Calculations on Fe9Mg3O16 (C222, no. 21) with PBE+U yield an a of 8.517 Å, a unit cell dimension b of 8.567 Å and a unit-cell edge length c of 8.571 Å.

Calculations on Au4InSn (C2) (+1.6% biaxial strain in the (001) plane) with DFT-PBEsol yield a DOS within ~0.2 eV of EF of 0.331 states/eV per atom, a strain-induced change in total energy of 4.310 meV per atom and an average in-plane normal stress (+ tensile, − compressive) of 1.763 GPa.

Calculations on manganese(II) aluminate spinel (under biaxial strain of -2.4% in the (001) plane, other dimensions fixed) with DFT (r2SCAN) yield an avg. NN distance rNN of 1.900 Å, a shortest Al–neighbor distance in the first coordination shell of 1.889 Å and a maximum first-shell Al–neighbour separation r_max of 1.906 Å.

Calculations on HfAg4S4 (I-42m, no. 121) with DFT-PBE yield an effective mass of electrons of 0.32 m_e.

Calculations on a nanosheet of zirconium(IV) selenide (ZrSe2) with DFT-PBEsol yield a CBM depth below vacuum of 5.2 eV.

With SCAN, we obtain for AlGa5N6 (P31m, no. 157) a hole eff. mass (directional harmonic avg.) of 0.487 m_e.

Calculations on a nanosheet of MoSSe (biaxial in-plane strain ε = +2%) with DFT-PBE (remark: doubtful) yield an E_vac − E_VBM of 5.0 eV.

Calculations on ZnHg2MgTe4 (Pmm2, no. 25) with HSE06@PBE yield a theoretical electronic band gap of 1.1 eV.

With PET-OMat-S (machine-learned potential), we obtain for MoZrS4 (Cmmm) (remark: without LO-TO splitting) a highest Γ-point phonon frequency of 408 cm^-1.

With PET-OMat-S (machine-learned potential), we obtain for anatase TiO2 (I41/amd) (-0.75% uniaxial strain along [001]) a lowest optical phonon frequency at Γ (imaginary shown as negative) of 96.30 cm^-1.

With PBE+D3(BJ), we obtain for ZnSn3O4 (P4mm, no. 99) a cell volume per atom of 17 Å^3/atom.

With revPBE, we obtain for indium metal (In) (Pm-3m, no. 221) (remark: doubtful) a mean Fermi speed of 12.54 10⁵ m/s.

With DFT-PBEsol, we obtain for HfZr3O8 (R-3m, no. 166) (under an applied pressure of 20 GPa) a cell volume per atom of 10 Å^3/atom.

With DFT (r2SCAN), we obtain for L12 In3Y a cell volume per atom of 25 Å^3/atom. In experiments on it, the volume is 24.33 Å³/atom (diffraction).

Calculations on a nanosheet of indium(II) selenide (InSe) with DFT (r2SCAN) yield a CBM depth below vacuum of 4.3 eV.

With PET-OMat-S (machine-learned potential), we obtain for Al3Ga3N3As2P (P31m, no. 157) (-2.4% isotropic strain within the (0001) plane) a cell volume per atom of 16 Å^3/atom.

Calculations on AlIn2N3 (P-3m1, no. 164) (under an applied pressure of 8 GPa) with r2SCAN+rVV10 yield a cell volume per atom of 11 Å^3/atom.

Calculations on ZnSc3 (Pm-3m, no. 221) with DFT-PBEsol yield a bulk modulus of 64 GPa.

Calculations on FeNi2TeO6 (R3) with MACE-MPA-0 (machine-learned potential) yield a bulk modulus of 183 GPa.

With LAK, we obtain for VTl3Se4 (I-43m, no. 217) (under biaxial strain of -4.5% in the (001) plane, other dimensions fixed) a theoretical minimum direct band gap of 1.492 eV.

With DFT-PBEsol, we obtain for iridarsenite (iridium diarsenide) a theoretical electronic band gap of 0.9 eV. As measured, IrAs2 (P21/c) has an optical gap of 1.0 eV (298 K, approximate).

With r2SCAN+D3(BJ), we obtain for beryllium dichloride (BeCl2) (Fm-3m, no. 225) a ΔE relative to Ibam of 1128 meV per atom.

Calculations on Hf5CN4 (R-3m, no. 166) with DFT-PBE yield a heat of formation of -1.6 eV atom⁻¹.

With GW (G0W0 from PBE), we obtain for O3-RhNaO2 (R-3m, no. 166) (+3% isotropic strain within the (0001) plane) a theoretical minimum direct band gap of 2.605 eV. As measured, unstrained RhNaO2 (R-3m) has a band gap of 1.8 eV (298 K, UV-vis diffuse reflectance).

With DFT-PBEsol, we obtain for NiCo8Mo2Ta (Pmm2, no. 25) a DOS within ~0.4 eV of EF of 0.943 states/eV per atom and a largest atomic spin magnetic moment of 0.001 Bohr magnetons.

With DFT (LDA), we obtain for spinel ZnGa2O4 (Fd-3m) a heat of formation of -2.1 eV atom⁻¹.

Calculations on SnGeO4 (C2/m, no. 12) with DFT-PBEsol yield a heat of formation of -1.4 eV atom⁻¹.

Calculations on silver iron oxide (AgFeO2) (Cmcm, no. 63) (+3% strain along the [100] axis, no transverse cell relaxation) with r2SCAN+rVV10 yield a largest atomic spin magnetic moment of 3.922 Bohr magnetons.

With DFT-PBEsol, we obtain for disodium molybdate (Na2MoO4) (Fd-3m, no. 227) (-1% isotropic strain within the (001) plane) a cell volume per atom of 13 Å^3/atom. When unstrained Na2MoO4 (Fd-3m) is measured, the volume is 13.50 Å³/atom (298 K, diffraction).

With PET-OMAD-S (machine-learned potential), we obtain for pyrite platinum diphosphide a longitudinal wave speed cL in a polycrystal of 5.726 km s⁻¹, a polycrystalline shear wave velocity of 3.270 km s⁻¹ and an elastic Debye temperature θD of 434.9 K.

Calculations on half-Heusler yttrium platinum bismuth (+1.6% uniaxial strain parallel to [001]) with MACE-MPA-0+D3(BJ) (machine-learned potential) (remark: without LO-TO splitting) yield a highest Γ-point phonon frequency of 157 cm^-1.

Calculations on PbSi4C5 (R3m, no. 160) (-1% uniaxial strain parallel to [0001]) with PET-OMat-S (machine-learned potential) yield a strain-induced change in total energy of 1.599 meV per atom and a uniaxial stress (tension positive) of -4.293 GPa.